Calculated properties

Within SevenNet-0+D3(BJ) (machine-learned potential), wurtzite zinc(II) oxide [#186] is found to have a total energy with respect to the P42/mnm structure of -37.25 meV atom⁻¹.

N2 Sc1 Y1 [#166] was studied in PBEsol, where its ρ equals 5.290 g cm⁻³ and its avg. NN distance r_NN equals 2.311 Å.

Within PET-OMat-S (machine-learned potential), Ag1 Cu1 Ni4 Sn2 [#160] (remark: without LO-TO splitting) is found to have a maximum zone-center phonon frequency (no LO-TO splitting) of 214 cm^-1.

Within LDA, Cd1 Ga1 In1 Te4 [#16] is found to have a volume per atom of 31.7 A^3/atom.

Within SevenNet-l3i5 (machine-learned potential), ordered Ge0.3Si0.7 [#8] is found to have a Debye temperature from elastic constants of 437.0 K.

Within vdW-DF-cx, ordered Cs0.5Rb0.5SnCl3 [#123] (at p = 1 GPa) is found to have a calculated lowest direct band-gap energy E_dir of 0.430 eV.

Sc5In3N8 [Pmm2] was studied in r2SCAN (remark: doubtful: it includes the strain energy of another functional's geometry), where its formation energy from the elements equals -1.34 eV/atom.

Nb2CSi [R-3m] (at 15 GPa) was studied in RPBE, where its calculated bandgap equals 0.00 eV.

3R-lithium titanium disulfide [#166] was studied in PBEsol, where its volume per atom equals 15.3 A^3/atom. When LiTiS2 (P-3m1) is measured, the volume is 16.03 Å³/atom (diffraction).

Y3GaAl4O12 [R3] (on the lattice of In3GaAl4O12) was studied in PBEsol, where its average electron effective mass equals 0.49 m₀.

Pd1 Si4 Ti1 Zr2 [#6] (-3.6% biaxial strain parallel to (001), zero out-of-plane strain) was studied in PBE, where its calculated bandgap equals 0.00 eV.

Within PBEsol, ZnSnO3 (zinc tin trioxide) [#155] (at p = 5 GPa) is found to have a directionally averaged hole effective mass (harmonic mean) of 1.629 m₀.

In3GaSe4 [I-42m] (on the lattice of In3GaTe4) was studied in PBEsol, where its wavenumber of the lowest-lying optical phonon at the Brillouin zone centre (negative if imaginary) equals -40.20 cm^-1.

Ba2ZrTiO6 [Fm-3m] (-1.6% biaxial strain in the (110) plane) was studied in PBE, where its E_strained − E_unstrained equals 7.578 meV atom⁻¹ and its average in-plane normal stress (+ tensile, − compressive) equals -5.517 GPa.

Within PBEsol, Ga2 Hg3 Pt3 [#25] is found to have a formation energy from the elements of -0.09 eV/atom.

S1 Se1 Sn3 Te1 [#156] was studied in r2SCAN, where its calculated bandgap equals 0.28 eV.

Co8 Nb1 Ti3 [#160] (-1.5% (11-20) biaxial strain) was studied in PBEsol (remark: doubtful), where its avg. NN distance r_NN equals 2.419 Å, its shortest bond length from Nb to its first coordination sphere equals 2.687 Å and its longest Nb bond length in the first coordination shell equals 2.878 Å.

Within LDA, half-Heusler TiCoSb [F-43m] (-1.2% uniaxial strain along [110]) is found to have a volume per atom of 16.0 A^3/atom.

Within PBEsol, a free-standing 2D crystal of ordered Sb2Se1.5Te1.5 (+4.5% equibiaxial in-plane strain) is found to have an E_strained − E_unstrained of 28.18 meV atom⁻¹ and a mean in-plane 2D stress (positive = tensile) of 3.161 N/m.

Within r2SCAN, TaMoCuAl5 [P4/mmm] is found to have a formation energy from the elements of -0.27 eV/atom.

Within vdW-DF-cx, Ag2PbO2 (silver plumbite) [#15] (+3% biaxial strain parallel to (001), zero out-of-plane strain) is found to have an E_strained − E_unstrained of 10.50 meV atom⁻¹ and an average in-plane normal stress (+ tensile, − compressive) of 3.051 GPa.

Within revTPSS, MnBi (manganese bismuthide) [#194] (-2.25% (11-20) biaxial strain) is found to have a net magnetization of 1.66 μB per atom. As measured, MnBi (P63/mmc) has a net moment of 2.05 μB/atom (at 5 K, by magnetometry, on a single crystal).

cubic aluminium antimonide was studied in PBEsol+D3(BJ) (remark: without LO-TO splitting), where its maximum zone-center phonon frequency (no LO-TO splitting) equals 323 cm^-1. When AlSb (F-43m) is measured, the highest zone-centre phonon is 319 cm⁻¹ (infrared reststrahlen reflectivity).

Fe1 Mn1 Pd9 Pt1 [#156] (same cell size and shape as MnFePtNi9) was studied in optB88-vdW, where its density of states within about 0.4 eV of the Fermi energy equals 0.891 states/eV per atom, its spin polarization P close to the Fermi level equals -0.34 % and its maximum local spin moment equals 3.519 μ_B.

ordered Ga0.75Al0.25P [#160] was studied in PBEsol, where its volume per atom equals 20.2 A^3/atom.

A free-standing 2D crystal of Pt1 S1 Se1 (+2% equibiaxial in-plane strain) was studied in PW91, where its calculated lowest direct band-gap energy E_dir equals 1.504 eV.

Within WC, Ga2 In1 O6 Sc1 [#164] is found to have a calculated lowest direct band-gap energy E_dir of 2.296 eV.

Within HSE06@PBE, a sheet of Sn5S9Se (+1% biaxial strain in its plane) (remark: doubtful) is found to have a CBM depth below vacuum of 5.01 eV.

Within PET-MAD-S 1.6 (machine-learned potential), ordered Ga1.5Al0.5NSb [#35] is found to have a formation energy from the elements of -0.09 eV/atom.

Ba1 Ca2 O9 Ti3 [#65] (at p = 6 GPa) was studied in rigid-ion Morse (force field), where its volume per atom equals 11.5 A^3/atom.

Si3N4 (trisilicon tetranitride) [#227] (same cell size and shape as Ge3N4) was studied in PET-OMat-S (machine-learned potential), where its longitudinal sound velocity v_l (polycrystalline) equals 9.606 km s⁻¹, its S-wave velocity of the polycrystalline material equals 6.588 km s⁻¹ and its Debye temperature from elastic constants equals 983.8 K. As measured, unstrained Si3N4 (amorphous) has a Debye temperature of 985 K. As measured, unstrained Si3N4 (phase not stated) has a longitudinal speed of sound of 11 km/s and a transverse speed of sound of 6.2 km/s.

Within LAK, Al2 Ba1 Hf1 O6 [#123] (same cell size and shape as PbAl2HfO6) is found to have a calculated lowest direct band-gap energy E_dir of 3.153 eV.